{"compound": "Magnéli phase V4O7", "method": "hybrid DFT (HSE06)", "computed band gap [eV]": 1.48, "experiment": "band gap 0.15 eV"}
{"compound": "Nb3Cu2As4", "space_group": "P-3m1", "method": "DFT (r2SCAN)", "net magnetic moment μ [μB per atom]": 0.00}
{"compound": "MgZnTi2O6", "space_group": "R3", "system": "compare: mixture", "method": "RPBE", "GGA-RPBE atomic volume [Å^3/atom]": 10.90, "RPBE enthalpy of formation ΔH_f at 0 K [eV/atom]": -2.500}
{"compound": "ScPtZn", "space_group": "Cmcm", "method": "DFT-PBE", "net magnetic moment μ [μB per atom]": 0.00}
{"compound": "ThCoAl2Ge", "space_group": "I4mm", "method": "DFT (r2SCAN)", "incompressibility [GPa]": 114}
{"compound": "BaIr2Al2", "space_group": "I4/mmm", "method": "DFT (r2SCAN)", "modulus of rigidity [GPa]": 48, "Young's modulus [GPa]": 118}
{"compound": "Mn2BeGa", "space_group": "Fm-3m", "method": "DFT (r2SCAN)", "ρ [g/cc]": 6.20, "signed distance to the hull of all other phases (positive above) [meV/atom]": 108, "cohesive energy E_c [eV/atom]": 3.38, "DOS(E_F) [per eV per atom]": 0.37}
{"compound": "LiTcIr2", "space_group": "P-6m2", "method": "DFT (r2SCAN)", "modulus of rigidity [GPa]": 109, "Young's modulus [GPa]": 275}
{"compound": "SrLaO2Br", "space_group": "Cmcm", "method": "r2SCAN+D3", "volume [Å^3/atom]": 22.4}
{"compound": "CsCuMoSe4", "space_group": "I-4", "method": "r2SCAN+rVV10", "computed band gap [eV]": 1.17}
{"compound": "TlV2Se2F", "space_group": "P4/mmm", "method": "DFT (r2SCAN)", "ρ [g/cc]": 6.34, "cohesive energy E_c [eV/atom]": 4.22}
{"compound": "LiMoN2", "space_group": "P6_3/mmc", "method": "the RPA on formation and cohesion (on PBEsol's orbitals)", "formation energy E_f at the RPA level [eV/atom]": -0.47, "atomisation energy per atom within the random phase approximation (RPA) [eV/atom]": 4.85, "experiment": "LiMoN2 (R3): formation enthalpy -390 kJ/mol (high-temperature calorimetry)"}
{"compound": "RbAuSe2", "space_group": "C2/c", "method": "HSEsol", "formation energy per atom [eV/atom]": -0.58}
{"compound": "Cs3NbO2(O2)2", "space_group": "C2", "method": "DFT (r2SCAN)", "volume [Å^3/atom]": 22.1}
{"compound": "NiOsO3(OH)", "space_group": "Cc", "method": "r2SCAN+U", "volume [Å^3/atom]": 9.3}
{"compound": "LiGdO2", "space_group": "P2_1/c", "method": "DFT (r2SCAN)", "ρ [g/cc]": 6.43, "cohesive energy E_c [eV/atom]": 5.83}
{"compound": "Bi2Se3", "space_group": "R-3c", "method": "r2SCAN+rVV10", "Bi s-orbital contribution to the top of the valence band [%]": 13}
{"compound": "GaBr3", "space_group": "I222", "method": "r2SCAN+D4", "magnitude of the lattice energy [kJ/mol]": 137.5}
{"compound": "LiVO2F2", "space_group": "P2_1/c", "method": "DFT (r2SCAN)", "computed band gap [eV]": 2.57}
{"compound": "Sr2LuSbO6", "space_group": "C2/m", "method": "DFT (r2SCAN)", "formation energy per atom [eV/atom]": -2.95}
{"compound": "KSb", "space_group": "P2_1/c", "method": "hybrid DFT (HSE06)", "computed band gap [eV]": 1.19, "experiment": "band gap 0.9 eV"}
{"compound": "Ba2AuI4Br", "space_group": "C2/m", "method": "hybrid DFT (HSE06)", "volume [Å^3/atom]": 44.7}
{"compound": "TlI", "space_group": "P6_3/mmc", "method": "r2SCAN+rVV10", "volume [Å^3/atom]": 52.5, "experiment": "TlI (Pm-3m): volume 36.99 Å³/atom (diffraction)"}
{"compound": "titanite-type CaAlSiO4F", "method": "DFT (r2SCAN)", "ε_∞ (r2SCAN)": 2.78}
{"compound": "Hg3(AsO4)I", "space_group": "Pc", "method": "HSE06+D3", "formation energy per atom [eV/atom]": -0.70}
{"compound": "MgPtAu4", "space_group": "Amm2", "method": "DFT (r2SCAN)", "incompressibility [GPa]": 154}
{"compound": "EuOBr", "space_group": "P4/nmm", "method": "DFT-PBEsol", "Hubbard-I f-to-conduction-band excitation energy [eV]": 8.3}
{"compound": "TlVF4", "space_group": "P4/mbm", "method": "r2SCAN+U", "remark": "the magnetic order is undecided", "maximum local magnetic moment [Bohr magnetons]": 1.52, "magnetisation μ_0M [T]": 0.25, "energetic preference for ferromagnetism over the lowest-lying alternative ordering [meV per magnetic atom]": 0.0}
{"compound": "Li6LaSb3", "space_group": "R-3m", "method": "r2SCAN+D4", "formation energy per atom [eV/atom]": -0.91}
{"compound": "CaNi2As2", "space_group": "P4/nmm", "method": "DFT (r2SCAN)", "incompressibility [GPa]": 110}
{"compound": "NaFe3O5", "space_group": "P2_1", "method": "DFT-PBE", "maximum local magnetic moment [Bohr magnetons]": 3.18, "magnetisation μ_0M [T]": 0.00, "energetic preference for ferromagnetism over the lowest-lying alternative ordering [meV per magnetic atom]": -671}
{"compound": "GdTaN2", "space_group": "P6_3/mmc", "method": "DFT-PBE", "modulus of rigidity [GPa]": 151.8, "Young's modulus [GPa]": 375}